MACE-MPA-0 (machine-learned potential) predicts that Co3NbRuTa in #160 (+2.4% (11-20) biaxial strain) has a volume per atom of 14 A^3/atom. DFT (PBEsol) gives EuS2 in #14 a volume per atom of 20 A^3/atom. rev-vdW-DF2 predicts that Se2SnTe2Zr in #8 (-3.6% (100) biaxial strain) has a volume per atom of 28 A^3/atom. r2SCAN meta-GGA predicts that BaCF in #12 has a volume per atom of 21 A^3/atom. PET-OMAD-S+D3(BJ) (machine-learned potential) gives Hg2SeTe5Zn4 in #156 a volume per atom of 28 A^3/atom. r2SCAN meta-GGA predicts that elpasolite CrCs2F6K has a volume per atom of 18 A^3/atom. When CrCs2F6K (Fm-3m) is measured, the volume is 18.25 Å³/atom (diffraction). MS0 gives Si-III a volume per atom of 18 A^3/atom. Experimentally, it has a volume of 18.26 Å³/atom (diffraction). PET-OMat-S (machine-learned potential) predicts that FePt5 in C2/m has a volume per atom of 15 A^3/atom. DFT (PBEsol) gives Co5CuTi6 in #65 (+2% (100) biaxial strain) a volume per atom of 13 A^3/atom. TM predicts that Cr3Pd in Pm-3n has a volume per atom of 12 A^3/atom. HISS gives ScMn2Ge4 in I4/mmm a volume per atom of 18 A^3/atom. r2SCAN meta-GGA gives AlNb2Ru5 in #47 a volume per atom of 15 A^3/atom. r2SCAN meta-GGA predicts that CdCu2HfSe4 in #39 has a volume per atom of 24 A^3/atom. PET-OMat-S (machine-learned potential) gives Ni3PtV6 in #38 (8 GPa) a volume per atom of 12 A^3/atom. r2SCAN meta-GGA predicts that Ir5W in #38 (+2.4% (100) biaxial strain) has a volume per atom of 15 A^3/atom. PET-OMat-S (machine-learned potential) predicts that BaO6PbSn2 in #38 (-1% (001) biaxial strain) has a volume per atom of 14 A^3/atom.